Calculated properties

With PBE+D3(BJ), we obtain for AgIO₄ (I4̄2m) a cell volume per atom of 16.2 Å³ per atom. Experiment gives AgIO4 (I41/a) a volume of 14.51 Å³/atom (diffraction).
Calculations on NiO₄Zn (Amm2) with DFT (LDA) yield a cell volume per atom of 8.9 Å³ per atom.
With DFT-r2SCAN, we obtain for Al₄Mo₆Nb₅Ta (C2) (-1.2% (001) biaxial strain) a cell volume per atom of 16.0 Å³ per atom.
With DFT-PBE, we obtain for AgCdO₄P (Cmcm) (-1.5% (001) biaxial strain) a cell volume per atom of 12.8 Å³ per atom.
With DFT-PBE, we obtain for CuInSSe (R3m) (-0.5% strain applied along the [112̄0] axis) a cell volume per atom of 23.5 Å³ per atom.
With DFT-PBE, we obtain for FePt (Pm3̄m) (remark: not the ground state) a cell volume per atom of 14.3 Å³ per atom. Experiment gives FePt (P4/mmm) a volume of 13.80 Å³/atom (diffraction).
With DFT-r2SCAN, we obtain for Al₂As₂GaSb (P3m1) a cell volume per atom of 25.0 Å³ per atom.
Calculations on AlCr₂NbSe₆ (R3) (+1.5% (0001) biaxial strain) with PET-OMat-S (machine-learned potential) yield a cell volume per atom of 21.3 Å³ per atom.
Calculations on Au₂GeSiSr₂ (Pmm2) with PET-OMat-S (machine-learned potential) yield a cell volume per atom of 25.3 Å³ per atom.
With DFT (LDA), we obtain for zirconium orthosilicate (Cmmm) a cell volume per atom of 10.0 Å³ per atom. In experiments on ZrSiO4 (I41/amd), the volume is 10.99 Å³/atom (diffraction).
With CHGNet 0.3.0 (machine-learned potential), we obtain for CHfNNb (R3m) (+1.5% strain applied along the [11̄00] axis) a cell volume per atom of 11.7 Å³ per atom.
Calculations on AgK₅Se₃ (P6̄2m) with DFT (LDA) yield a cell volume per atom of 33.5 Å³ per atom.
With PET-OMat-S (machine-learned potential), we obtain for sodium nickelate (P2₁/c) (+2% (001) biaxial strain) a cell volume per atom of 10.5 Å³ per atom. In experiments on unstrained NaNiO2 (C2/m), the volume is 9.98 Å³/atom (diffraction).
With DFT (LDA), we obtain for CuPt (P4mm) (-1.5% strain applied along the [100] axis) a cell volume per atom of 12.9 Å³ per atom.
With rigid-ion Morse (force field), we obtain for SnSiO4 (Pmma) a cell volume per atom of 22.4 Å³ per atom.
With AM05, we obtain for MnP₂V (Pmn2₁) a cell volume per atom of 12.0 Å³ per atom.
With DFT-PBE, we obtain for CoCu (Pm3̄m) a cell volume per atom of 11.4 Å³ per atom.
With DFT-PBE, we obtain for BiC₂GaTi₄ (P6̄m2) (+0.75% strain applied along the [0001] axis) a cell volume per atom of 15.0 Å³ per atom.
Calculations on Br₂CsRb (R3̄m) with RPBE yield a cell volume per atom of 51.7 Å³ per atom.
With GFN1-xTB (tight binding), we obtain for Co3PdSi4 (R3) (at 12 GPa) a cell volume per atom of 11.5 Å³ per atom.
Calculations on As₂In₄PSb (Aem2) with GFN1-xTB (tight binding) yield a cell volume per atom of 29.1 Å³ per atom.
With r2SCAN+D3(BJ), we obtain for zirconium ditelluride (Cmce) a cell volume per atom of 31.9 Å³ per atom.
Calculations on Pb4SSe3 (Pmm2) (started as Pmm2) with DFT (LDA) yield a cell volume per atom of 26.4 Å³ per atom.
With PET-OMat-S (machine-learned potential), we obtain for MoRu (P6̄m2) a cell volume per atom of 14.7 Å³ per atom.
Calculations on AlNa₃P₂ (C2/c) (-1.5% (001) biaxial strain) with PET-OMat-S+D3(BJ) (machine-learned potential) yield a cell volume per atom of 20.7 Å³ per atom. In the lab, unstrained AlNa3P2 (Ibam) shows a volume of 22.63 Å³/atom (diffraction).
Calculations on Al₅Ga₂N₇ (R3m) with PET-OMat-S (machine-learned potential) yield a cell volume per atom of 11.0 Å³ per atom.
Calculations on In₂N₃Y (C2/c) with DFT-r2SCAN yield a cell volume per atom of 13.4 Å³ per atom.
With SevenNet-l3i5 (machine-learned potential), we obtain for Cs₃CuS (P6₃/mmc) (remark: doubtful: it relaxed to a cell whose proportions differ from the given one's by over 8%) a cell volume per atom of 54.5 Å³ per atom.
With DFT-r2SCAN, we obtain for cobalt (Fm3̄m) a cell volume per atom of 10.8 Å³ per atom. Measurements on it find a volume of 11.17 Å³/atom (diffraction).
Calculations on B2 ZrRu (Pm-3m) (at 6 GPa) with MACE-MPA-0 (machine-learned potential) yield a cell volume per atom of 17.1 Å³ per atom. In the lab, ZrRu (Pm-3m) at ambient pressure shows a volume of 17.16 Å³/atom (diffraction).
Calculations on wurtzite indium(III) antimonide (P6₃mc) (-0.5% (112̄0) biaxial strain) with PBE+D3(BJ) yield a cell volume per atom of 34.8 Å³ per atom. In the lab, unstrained InSb (F-43m) shows a volume of 33.85 Å³/atom (diffraction).
With DFT-PBE, we obtain for lithium nitride (P6/mmm) a cell volume per atom of 11.3 Å³ per atom. In experiments on it, the volume is 11.36 Å³/atom (diffraction).